{"formula": "Al4SbAs3", "sg": "P-43m", "xc": "PET-MAD-S 1.6 (machine-learned potential)", "volume [Å³ per atom]": 24.5}
{"formula": "cubic PtAg3", "sg": "Pm-3m", "xc": "EAM (force field)", "volume [Å³ per atom]": 15.9}
{"formula": "monoclinic TiCrFe2S4", "sg": "P2/m", "xc": "PBE", "volume [Å³ per atom]": 14.6}
{"formula": "orthorhombic Mg2Cu2SnSb", "sg": "Pmn21", "xc": "PET-OMat-S (machine-learned potential)", "volume [Å³ per atom]": 20.1}
{"formula": "triclinic ScAlBr4Cl2", "sg": "P-1", "xc": "PET-OMat-S (machine-learned potential)", "volume [Å³ per atom]": 26.7}
{"formula": "tetragonal AgCuAl2", "sg": "P4mm", "xc": "EAM (force field)", "volume [Å³ per atom]": 15.6}
{"formula": "C2Si", "sg": "P3m1", "xc": "PBE", "volume [Å³ per atom]": 9.0}
{"formula": "zinc blende HgTe", "xc": "Stillinger-Weber (force field)", "volume [Å³ per atom]": 33.7, "experiment": "volume = 33.85 Å³/atom (diffraction)"}
{"formula": "monoclinic B6N3AsP2", "sg": "Cm", "xc": "GFN1-xTB (tight binding)", "volume [Å³ per atom]": 9.0}
{"formula": "half-Heusler LaPtBi", "xc": "LDA", "volume [Å³ per atom]": 26.5}
{"formula": "monoclinic Sn2GeCSi8", "sg": "Cm", "xc": "GFN1-xTB (tight binding)", "volume [Å³ per atom]": 22.1}
{"formula": "tetragonal ZrTaC2", "sg": "P4/mmm", "xc": "PET-OMAD-S (machine-learned potential)", "volume [Å³ per atom]": 11.7}
{"formula": "fcc Ni", "xc": "PW91", "volume [Å³ per atom]": 10.9, "experiment": "volume = 10.94 Å³/atom (293 K, diffraction)"}
{"formula": "rhombohedral Bi2Te3", "sg": "R-3m", "xc": "LDA", "volume [Å³ per atom]": 32.5, "experiment": "volume = 33.95 Å³/atom (diffraction)"}
{"formula": "trigonal TaNbN", "sg": "P31m", "xc": "r2SCAN", "volume [Å³ per atom]": 13.4}
{"formula": "monoclinic ordered PdTe0.5Se1.5", "sg": "P21", "xc": "SevenNet-l3i5 (machine-learned potential)", "volume [Å³ per atom]": 25.0}
{"formula": "Y2Sc2In3N7", "sg": "Imm2", "xc": "r2SCAN", "volume [Å³ per atom]": 12.9}
{"formula": "Ga3Al2P2As3", "sg": "R3m", "xc": "PBE", "volume [Å³ per atom]": 22.5}
{"formula": "cubic TaP", "sg": "Fm-3m", "xc": "PET-OMat-S (machine-learned potential)", "volume [Å³ per atom]": 16.2}
{"formula": "monoclinic ordered Sn0.25Ge0.75Te", "sg": "Cm", "xc": "PBEsol", "volume [Å³ per atom]": 27.2}
{"formula": "Ge2Sc3BiSe4Te4", "sg": "Pmm2", "xc": "MACE-MPA-0 (machine-learned potential)", "volume [Å³ per atom]": 28.1}
{"formula": "tetragonal VNbO4", "sg": "I-4m2", "xc": "PBE", "volume [Å³ per atom]": 12.4}
{"formula": "orthorhombic Al2SnO5", "sg": "Cmcm", "xc": "PBEsol", "volume [Å³ per atom]": 11.0}
{"formula": "tetragonal Ti2CSe2", "sg": "I4/mmm", "xc": "rev-vdW-DF2", "volume [Å³ per atom]": 19.4}
{"formula": "rhombohedral LuSbO3", "sg": "R-3", "xc": "PBE", "volume [Å³ per atom]": 15.4}
{"formula": "orthorhombic Li4Ag4S3O", "sg": "Imm2", "xc": "PBE", "volume [Å³ per atom]": 20.4}
{"formula": "trigonal ordered Hg0.5Zn0.5S", "sg": "P3m1", "xc": "Stillinger-Weber (force field)", "volume [Å³ per atom]": 22.3}
{"formula": "rock salt MgSe", "xc": "PBE", "volume [Å³ per atom]": 20.9}
{"formula": "tetragonal BaFe2As2", "sg": "I4/mmm", "xc": "SevenNet-l3i5 (machine-learned potential)", "volume [Å³ per atom]": 20.1, "experiment": "volume = 20.43 Å³/atom (293 K, diffraction)"}
{"formula": "cubic VNiSi", "sg": "F-43m", "xc": "PBE", "volume [Å³ per atom]": 13.7}
{"formula": "ZB InP", "xc": "PET-MAD-S 1.6+D3(BJ) (machine-learned potential)", "volume [Å³ per atom]": 25.4, "experiment": "volume = 25.27 Å³/atom (diffraction)"}
{"formula": "FeCo2Ni", "sg": "P4/mmm", "xc": "MEAM (force field)", "volume [Å³ per atom]": 11.3}